{"formula": "lead tin selenide (Pb2SnSe3)", "sg": "I4/mmm", "case": "(100) facet, 8.6 Å thick film", "xc": "r2SCAN+rVV10", "valence band maximum below the vacuum level [eV]": 4.7}
{"formula": "GaAlBi2 intermetallic", "sg": "P3m1", "case": "(11-20) facet, 11.2 Å thick film", "xc": "GGA-PBE", "valence band maximum below the vacuum level [eV]": 4.3}
{"formula": "wurtzite InSb", "sg": "P63mc", "case": "(11-20) facet, 6.9 Å thick film", "xc": "GGA-PBE", "valence band maximum below the vacuum level [eV]": 4.9, "expt.": "InSb (F-43m): ionisation energy 4.77 eV (photothreshold)"}
{"formula": "ZrO2", "case": "(100) film, about 8 Å thick, with Se for the outermost O", "xc": "GGA-PBEsol", "valence band maximum below the vacuum level [eV]": 6.4}
{"formula": "rhombohedral BiI3", "case": "2D sheet, 3 ML", "xc": "PBEsol+D3", "valence band maximum below the vacuum level [eV]": 6.4, "expt.": "BiI3 (R-3): ionisation energy 6 eV (film, ultraviolet photoelectron spectroscopy)"}
{"formula": "Al2NP", "sg": "R3m", "case": "(11-20) facet, 6.9 Å thick film", "xc": "GGA-PBEsol", "valence band maximum below the vacuum level [eV]": 5.3}
{"formula": "Sn2Pt2S7Se", "sg": "Cm", "case": "2D sheet, 1L", "xc": "PBE+D3(BJ)", "remark": "doubtful", "valence band maximum below the vacuum level [eV]": 6.3}
{"formula": "indium gallium sulfide (In2GaS3)", "case": "2D sheet", "xc": "PW91", "valence band maximum below the vacuum level [eV]": 6.4}
{"formula": "orthorhombic ZnGeN2", "sg": "Pna21", "case": "(010) surface, 13.0 Å film", "xc": "GGA-PBEsol", "valence band maximum below the vacuum level [eV]": 6.0}
{"formula": "Ga2BAs3", "sg": "P3m1", "case": "(11-20) facet, 3.9 Å thick film", "xc": "GGA-PBEsol", "valence band maximum below the vacuum level [eV]": 5.4}
{"formula": "palladium platinum sulfide (PdPtS2)", "sg": "Pmm2", "case": "(110) facet, 15.1 Å thick film", "xc": "GGA-PBEsol", "valence band maximum below the vacuum level [eV]": 5.5}
{"formula": "2H-CuInO2", "sg": "P63/mmc", "case": "(11-20) surface, 8.4 Å film", "xc": "GGA-PBE", "valence band maximum below the vacuum level [eV]": 4.6}